DFT results

Q: What does PBEsol give for Cu3 Ni1 [P4/mmm, #123]?
A: The calculated energy band gap is 0.00 eV.
Measurements on Cu0.75Ni0.25 (alloy, Fm-3m) find a band gap of 0 eV (metallic, no gap).

Q: What does GW (G₀W₀@PBE) give for Cs1 Li1 O4 W1 [F4̄3m, #216]?
A: The calculated minimum vertical band gap is 6.422 eV.

Q: What does PBE give for A15 Ti₃Ir [Pm3̄n, #223]?
A: The near-Fermi-level density of states (DOS, window half-width ≈ 0.2 eV) is 1.393 states/eV per atom.

Q: What does SCAN give for Cr1 Li1 O2 [C2/m, #12]?
A: The volume per atom is 8.7 Å3/atom.
When Cr1 Li1 O2 (R-3m) is measured, the volume is 8.76 Å³/atom (diffraction).

Q: What does RPBE give for Si2 Ta1 Zr1 [Pmmm, #47]?
A: The near-Fermi-level density of states (DOS, window half-width ≈ 0.2 eV) is 0.523 states/eV per atom and the average Fermi velocity is 5.716 10⁵ m/s.

Q: What does GW (G₀W₀@PBE) give for Br1 Cl1 In1 Rb1 [P4mm, #99]?
A: The calculated minimum vertical band gap is 4.368 eV.

Task: estimate the LDA result for I1 K1 S3 [R3m, #160] (remark: doubtful: it includes the strain energy of another functional's geometry).
Answer: ΔEf -0.15 eV atom⁻¹

Q: What does HSEsol give for tetragonal BaTiO₃ (+2.4% equibiaxial strain in (100)) (remark: doubtful: it includes the strain energy of another functional's geometry)?
A: The energy relative to the unstrained structure is 10.71 meV per atom.

Task: estimate the HSE06@PBE result for Mo1 S4 Se4 W3 [Pmm2, #25] (at a pressure of 1 GPa).
Answer: calculated minimum vertical band gap 1.344 eV

Q: What does PBEsol give for S4 Sn1 V1 [Cmmm, #65] (at a pressure of 0.5 GPa)?
A: The cell parameter a is 8.026 Å, the length of lattice vector b is 8.049 Å, the unit-cell edge length c is 3.731 Å, the mass density is 4.105 g/cm³, the average distance from each atom to its closest neighbor is 2.374 Å and the shortest S nearest-neighbour distance is 2.339 Å.

Q: What does LDA give for As1 P1 Rb2 V1 [Immm, #71] (at a pressure of 3 GPa)?
A: The net spin moment is 0.40 μ_B/atom.

Q: What does PBEsol give for BaSrZrTiO6 [F-43m] (remark: without LO-TO splitting)?
A: The highest-frequency Γ mode without LO–TO splitting is 806 cm^-1.

Q: What does PET-OMAD-S+D3(BJ) (machine-learned potential) give for Ga1 In1 O4 Zn1 [R3m, #160] (under uniaxial strain of -2.4% in the [0001] direction)?
A: The volume per atom is 11.4 Å3/atom.

Task: estimate the PBE result for wurtzite GaP (+3% equibiaxial strain in (0001)).
Answer: energy relative to the unstrained structure 19.77 meV per atom and mean in-plane stress σ∥ (positive = tensile) 4.921 GPa

Q: What does PBE+D3(BJ) give for LiBeAs [P4/nmm]?
A: The elastic tensor component C33 is 110.3 GPa, the elastic tensor component C44 is 38.18 GPa, the Hill-averaged Poisson ratio is 0.229, the speed of sound (longitudinal, polycrystalline) is 5.641 km s⁻¹, the transverse elastic wave velocity in the polycrystal is 3.344 km s⁻¹ and the Debye temperature (elastic) is 461.1 K.

Q: What does PBEsol give for HfTiMo2Si4 [Pm]?
A: The cell parameter a is 4.885 Å, the length of lattice vector b is 3.967 Å, the unit-cell edge length c is 6.109 Å, the mass density is 7.443 g/cm³, the average distance from each atom to its closest neighbor is 2.531 Å and the β (conventional cell) is 90.81 °.

Q: What does LDA give for wurtzite GaSb [P63mc] (remark: without LO-TO splitting)?
A: The highest-frequency Γ mode without LO–TO splitting is 228 cm^-1.
As measured, GaSb (zinc blende, F-43m) has a highest zone-centre phonon of 225.6 cm⁻¹ (Raman scattering).

Task: estimate the PBE result for Al4 Li1 Pd1 [R3̄m, #166] (at a pressure of 7.5 GPa).
Answer: volume per atom 16.1 Å3/atom

Task: estimate the PBE+D3(BJ) result for Mo1 S2 Se2 W1 [P3m1, #156] (+3% biaxial (0001) strain at constant perpendicular cell length).
Answer: energy relative to the unstrained structure 25.23 meV per atom and mean in-plane stress σ∥ (positive = tensile) 6.976 GPa

Task: estimate the PBE result for a sheet of Bi2InSbTe6.
Answer: CBM effective mass 0.34 m0

Q: What does PET-MAD-S 1.6+D3(BJ) (machine-learned potential) give for a 2D slab of Cl1 Cu1 Te2 (both in-plane lattice constants changed by +2.4%)?
A: The energy relative to the unstrained structure is 4.592 meV per atom and the average in-plane stress (tensile positive) is 0.576 N/m.

Task: estimate the PBE result for ZnHgTe2 [R3m] (-1% biaxial strain in the (0001) plane).
Answer: energy relative to the unstrained structure 1.809 meV per atom and mean in-plane stress σ∥ (positive = tensile) -0.752 GPa

Task: estimate the PBEsol result for beta-NaFeO2-type MgSiN₂ (+2.4% equibiaxial strain in (010)).
Answer: volume per atom 11.0 Å3/atom

Task: estimate the PBE+U result for Co1 Gd10 Sn3 [P6₃/mmc, #194].
Answer: cell parameter a 10.09 Å and unit-cell edge length c 9.386 Å

Task: estimate the PBEsol result for Li3Fe3PdO8 [R-3m].
Answer: volume per atom 9.8 Å3/atom

Task: estimate the PBE result for Cr1 O3 Ti1 [R32, #155] (+3% equibiaxial strain in (0001)).
Answer: net spin moment 0.40 μ_B/atom

Q: What does PBE give for a sheet of SnS2?
A: The cell parameter a is 3.699 Å, the average distance from each atom to its closest neighbor is 2.598 Å, the thickness t measured between outermost atomic centres is 2.959 Å, the shortest S nearest-neighbour distance is 2.598 Å and the longest S–X distance (X = first-shell neighbor) is 2.598 Å.

Task: estimate the PBEsol result for ordered Sn₀.₅Si₀.₅O₂ [C2/m, #12].
Answer: shortest Sn nearest-neighbour distance 1.913 Å and longest Sn–X distance (X = first-shell neighbor) 1.937 Å

Task: estimate the PBEsol+D3 result for ordered Ga₁.₅Al₀.₅O₃ [Cm, #8].
Answer: CBM effective mass 0.25 m0

Task: estimate the PBE result for C1 N1 Nb2 [R3̄m, #166] (+1.5% biaxial (101̄0) strain at constant perpendicular cell length).
Answer: near-Fermi-level density of states (DOS, window half-width ≈ 0.2 eV) 0.315 states/eV per atom and average Fermi velocity 7.092 10⁵ m/s

Q: What does rSCAN give for ordered W₀.₅Mo₀.₅O₃ [Cmm2, #35] (+3% strain along [001], no Poisson relaxation)?
A: The calculated energy band gap is 1.22 eV.

Task: estimate the LDA result for Al3 As1 P1 Sb1 [P3m1, #156].
Answer: Debye temperature (elastic) 372.1 K and hole eff. mass (directional harmonic avg.) 0.246 m0